SnPbO₃ [I4/m, tetragonal], P = 5 GPa by r²SCAN → cell volume per atom 15 Å3/atom; vs experiment: SnPbO3 (Fd-3m) at ambient pressure: volume 15.39 Å³/atom (diffraction)
Hf₄B₃C [Pm3̄m, cubic] by r2SCAN-L → reflectance (589 nm) 51.23 %, 589 nm refractive index 1.795, absorption index k at 589 nm 2.629, 193 nm refractive index 2.071, absorption index k at 193 nm 1.931
ordered Rb₀.₇₅K₀.₂₅Na₀.₅Li₀.₅Te [Fmm2, orthorhombic] by r²SCAN → cell volume per atom 35 Å3/atom
ordered Sn₀.₅Ge₀.₅Se₀.₂₅Te₀.₇₅ [Pm, monoclinic], uniaxial ε_[010] = +1.6%, ε⊥ = 0 by r2SCAN+rVV10 → ⟨dNN⟩ 2.731 Å, shortest center-to-vertex distance in the Ge coordination polyhedron 2.510 Å, longest center-to-vertex distance in the Ge coordination polyhedron 2.810 Å
β-tridymite SiO2 [P63/mmc], +3.6% shear strain between [1-100] and [0001] by non-SCC DFTB (tight binding) → strain energy per atom 3.116 meV per atom, shear stress component 1.710 GPa
Al₇NiNb₂Ti₂ [Imm2, orthorhombic] by vdW-DF → density of states within about 0.4 eV of the Fermi energy 0.583 states/eV per atom
Li₂CdSiTe₄ [I4̄2m, tetragonal] by vdW-DF-cx → bulk modulus 29 GPa
Zn3HgSe4 [Fmm2], Amm2 order by GGA-PBEsol → CBM effective mass 0.05 m_e
VLiO₃ [R3̄, rhombohedral] by HSE → calculated density 3.630 g/cm3, ⟨dNN⟩ 1.777 Å, lattice constant a 4.881 Å, c-axis lattice parameter 14.08 Å, average of the 6 shortest interatomic distances from the Li site 2.132 Å; vs experiment: VLiO3 (monoclinic, C2/c): density 3.0005 g/cm³
Pd3Al [Pm-3m] by r²SCAN → bulk modulus 184 GPa
GaPdZrLi [P4̄3m, cubic], keeping the LiZrPdAl lattice by AM05 → density of states within about 0.4 eV of the Fermi energy 0.292 states/eV per atom
BiSnAu [P4̄3m, cubic] by WC (remark: doubtful) → density of states within about 0.4 eV of the Fermi energy 0.510 states/eV per atom
Ta₂SrO₆ [C2/m, monoclinic], (100)-plane biaxial strain: +1.5%, cell clamped out of plane by r²SCAN → CBM effective mass 1.19 m_e
RhSrRbF₆ [F4̄3m, cubic] by PET-MAD-S 1.6 (machine-learned potential) → lowest optical phonon frequency at Γ (imaginary shown as negative) -92.38 cm⁻¹
AlCr₆Si [P4/mmm, tetragonal] by LDA (remark: doubtful: it includes the strain energy of another functional's geometry) → formation energy 0.1 eV per atom
Na2ScInCl6 [R3], +2.25% uniaxial strain along [1-100], other dimensions held by GGA-PBEsol (remark: doubtful) → hole conductivity effective mass (directional harmonic mean) 8.041 m_e